DFT results

## HfO8Zr3 in No. 121, -1% uniaxial strain along [110]
PET-MAD-S 1.6 (machine-learned potential) results
volume: 11.2 Å³/atom

## Ge3Si2Sn in No. 9, -1.5% biaxial strain in the (001) plane
r2SCAN+rVV10 results
electron band mass: 0.29 m_e

## tausonite (O3SrTi), +0.5% uniaxial strain along [111]
rigid-ion Morse (force field) results
remark: without LO-TO splitting
maximum zone-center phonon frequency (no LO-TO splitting): 691 1/cm
measured: unstrained O3SrTi (cubic perovskite, Pm-3m): highest zone-centre phonon = 544 cm⁻¹ (single crystal, 300 K, infrared ellipsometry)

## Al2O6SrTi in No. 123
DFT-LDA results
hole effective mass (harmonic mean over directions): 0.621 m_e

## ZrNbCSi in R3m
PET-OMat-S (machine-learned potential) results
volume: 15.3 Å³/atom

## Hf2ZrTiO8 in C222, +1% biaxial strain in the (001) plane
r²SCAN results
wavenumber of the lowest-lying optical phonon at the Brillouin zone centre (negative if imaginary): 102.2 1/cm

## Co in No. 139
DFT-LDA results
average DOS within approximately ±0.2 eV of the Fermi level: 1.514 states/eV per atom
Fermi velocity averaged over the Fermi surface: 3.040 10⁵ m/s
spin polarization around the Fermi energy: -79.29 %
largest single-site spin moment (m_max): 1.736 Bohr magnetons
measured: Co (phase not stated): ordered moment = 1.71 μB (for Co, spin moment, 3d plus 4s, neutron diffraction)

## Al2PtRh in No. 123
GGA-PBE results
volume: 14.1 Å³/atom

## BP2Sc in No. 164
PBE+D3(BJ) results
theoretical band gap: 0.00 eV

## SeZn
GGA-PBEsol results
theoretical band gap: 1.23 eV
measured: band gap = 2.58 eV (298 K)

## InN6Sc4Y in No. 99
MACE-MPA-0 (machine-learned potential) results
heat of formation: -1.51 eV atom⁻¹

## Pb2SSe in No. 123
PET-OMAD-S (machine-learned potential) results
C44: 11.15 GPa

## HfO4Zr in No. 115, +2% biaxial strain in the (001) plane, other dimensions held
PET-MAD-S 1.6 (machine-learned potential) results
E_strained − E_unstrained: 16.46 meV/atom
average in-plane stress (tensile positive): 11.30 GPa

## zinc-blende ClCu, +1.5% biaxial strain in the (110) plane
GW (G0W0@PBE) results
theoretical band gap: 1.27 eV
measured: unstrained ClCu (F-43m): band gap = 3.42 eV (single crystal, direct)

## FeS5Th2 in No. 15, spins ferromagnetic
rSCAN results
largest single-site spin moment (m_max): 3.445 Bohr magnetons

## TiTa8AlC6 in P-6m2
GGA-PBE results
heat of formation: -0.58 eV atom⁻¹

## Bi3GaIn3Sb in No. 25, +0.5% uniaxial strain along [100]
GGA-PBEsol results
d_max from Bi to its first coordination shell: 3.135 Å
average transverse strain: -0.196 %

## wurtzite MgO
rigid-ion Morse (force field) results
remark: without LO-TO splitting
maximum zone-center phonon frequency (no LO-TO splitting): 611 1/cm
measured: MgO (rocksalt, Fm-3m): highest zone-centre phonon = 396.5 cm⁻¹ (single crystal, 295 K, infrared reflectance)

## La2CoSiO6 in P4/mmm
PET-OMat-S (machine-learned potential) results
wavenumber of the lowest-lying optical phonon at the Brillouin zone centre (negative if imaginary): -51.58 1/cm

## GdGePt3 in No. 129
PBE+U results
largest single-site spin moment (m_max): 6.890 Bohr magnetons

## Cu3NaOS in No. 160
GGA-PBE results
wavenumber of the lowest-lying optical phonon at the Brillouin zone centre (negative if imaginary): 71.88 1/cm
direction-averaged optical dielectric constant: 5.190
static refractive index n(0) averaged over directions: 2.278

## SrBeTiPb2 in P4/nmm
PET-OMat-S (machine-learned potential) results
remark: without LO-TO splitting
maximum zone-center phonon frequency (no LO-TO splitting): 379 1/cm

## HgMg5Te6 in No. 8
SCAN results
theoretical smallest direct gap: 1.880 eV

## CuMn6Pt5 in No. 47, -0.8% biaxial strain in the (010) plane
GGA-PBE results
remark: doubtful
average in-plane stress (tensile positive): -0.830 GPa

## NSiWZr in No. 160, at 15 GPa
DFT-LDA results
dilatation ΔV/V: -5.987 %

## NbP2Ta in No. 187, at 4 GPa
r2SCAN+rVV10 results
volume: 15.5 Å³/atom

## Cd2SSe in No. 186
Stillinger-Weber (force field) results
volume: 26.2 Å³/atom

## MgZnO2 in P3m1, -1.5% uniaxial strain along [1-100]
RPBE results
volume: 12.6 Å³/atom

## Pt3SbSnZn3 in No. 25, +1.5% biaxial strain in the (100) plane, other dimensions held
PET-MAD-S 1.6 (machine-learned potential) results
remark: doubtful: it relaxed to a cell whose proportions differ from the given one's by over 8%
E_strained − E_unstrained: 4.854 meV/atom
average in-plane stress (tensile positive): 2.842 GPa

## BiIMn2 in No. 156
GGA-PBEsol results
theoretical smallest direct gap: 0.417 eV

## W3Ti in R-3m, on the lattice of W3Mo
GGA-PBEsol results
average DOS within approximately ±0.2 eV of the Fermi level: 0.884 states/eV per atom
Fermi velocity averaged over the Fermi surface: 4.719 10⁵ m/s
free-carrier plasma energy in the ab plane: 6.445 eV
product of resistivity and electron mean free path, averaged over directions: 6.828 10⁻¹⁶ Ω m²
product of resistivity and electron mean free path in the ab plane: 7.412 10⁻¹⁶ Ω m²
ρλ along the c-axis: 5.898 10⁻¹⁶ Ω m²

## NaLaZr2O6 in I-42m
MACE-MPA-0 (machine-learned potential) results
heat of formation: -3.27 eV atom⁻¹